| compound | space group | system | theory | remark | result | expt. |
|---|---|---|---|---|---|---|
| InAl3Sb2As2 | Cm | -1.6% biaxial strain in the (010) plane | PBEsol | doubtful: the gap is so narrow that the bands may be crossed or inverted | calculated minimum direct band gap 0.054 eV | - |
| SiGe | P4322 | -1.2% uniaxial strain along [001] | HSEsol | - | calculated minimum direct band gap 0.784 eV | - |
| Ge3P4 | P-43m | - | GW (G0W0@HSE06) | - | calculated minimum direct band gap 1.026 eV | - |
| ZnHg2S3 | Cc | - | SOGGA | doubtful: the gap is so narrow that the bands may be crossed or inverted | calculated minimum direct band gap 0.129 eV | - |
| cesium azide | P4/mmm | - | r²SCAN | - | calculated minimum direct band gap 4.371 eV | - |
| Cu2BaGeS4 | P3121 | +1.6% biaxial strain in the (0001) plane, other dimensions held | LDA | - | calculated minimum direct band gap 0.875 eV | unstrained Cu2BaGeS4 (P3121): band gap = 2.47 eV (powder) |
| cubic potassium trifluorozincate | - | at 5 GPa | HISS | - | calculated minimum direct band gap 9.693 eV | - |
| AlNH2 | Cm | on the lattice of GaNH2 | PBEsol+D3 | - | calculated minimum direct band gap 3.846 eV | - |
| MgCsAs | C2/m | - | TASK | - | calculated minimum direct band gap 2.866 eV | - |
| Ga8NP7 | P-4m2 | on the lattice of Al8NP7 | HSE06 | - | calculated minimum direct band gap 1.440 eV | - |
| CdNaRbSe2 | I-4m2 | on the lattice of RbNaCdS2 | PBEsol | - | calculated minimum direct band gap 1.083 eV | - |
| In2BNP2 | Cm | -0.75% uniaxial strain along [001] | HISS | - | calculated minimum direct band gap 1.187 eV; strain-induced change in total energy 0.411 meV/atom; uniaxial stress (+ tensile, − compressive) -1.061 GPa | - |
| BCl3 | P63/m | at 3 GPa | DD-r2SCANH | - | calculated minimum direct band gap 8.081 eV | - |
| CuRb3I2 | Immm | - | HSE03 | - | calculated minimum direct band gap 2.554 eV; hole effective mass m_h* harmonically averaged over directions 1.903 mₑ; G_VRH 4.57 GPa; modulus of elasticity (Hill average) 11.64 GPa; isotropic Poisson ratio (VRH) 0.273; aggregate compressional wave velocity V_P 2.160 km/s | - |
| MgGaInO4 | R3m | - | DD-RSH-CAM | - | calculated minimum direct band gap 5.225 eV | - |
| Ag2TeI4 | I4/m | - | EV93 | - | calculated minimum direct band gap 1.756 eV | - |
| HfBi2SrO6 | R3 | - | r²SCAN | - | calculated minimum direct band gap 3.583 eV | - |
| Cs3ClBr2 | P-3m1 | - | LDA | - | calculated minimum direct band gap 4.004 eV | - |
| Zn2STe | P3m1 | -1.2% biaxial strain in the (11-20) plane | r²SCAN | - | calculated minimum direct band gap 0.709 eV | - |
| Lu4Ba3O9 | R3 | -0.75% uniaxial strain along [1-100] | PBEsol | - | calculated minimum direct band gap 3.433 eV | unstrained Lu4Ba3O9 (R3): band gap = 5.64 eV (powder, diffuse reflectance) |
| AlB2N3 | Cmc21 | - | MN12-SX | - | calculated minimum direct band gap 6.294 eV | - |
| La2HfO5 | C2/c | - | HSE06 | - | calculated minimum direct band gap 4.903 eV | - |
| ZrKCs2OH5 | I4mm | +0.5% uniaxial strain along [100] | HSE06 | - | calculated minimum direct band gap 3.759 eV | - |
| SrSb2SnO6 | R3 | +4.5% uniaxial strain along [0001] | PBEsol | - | calculated minimum direct band gap 3.038 eV | - |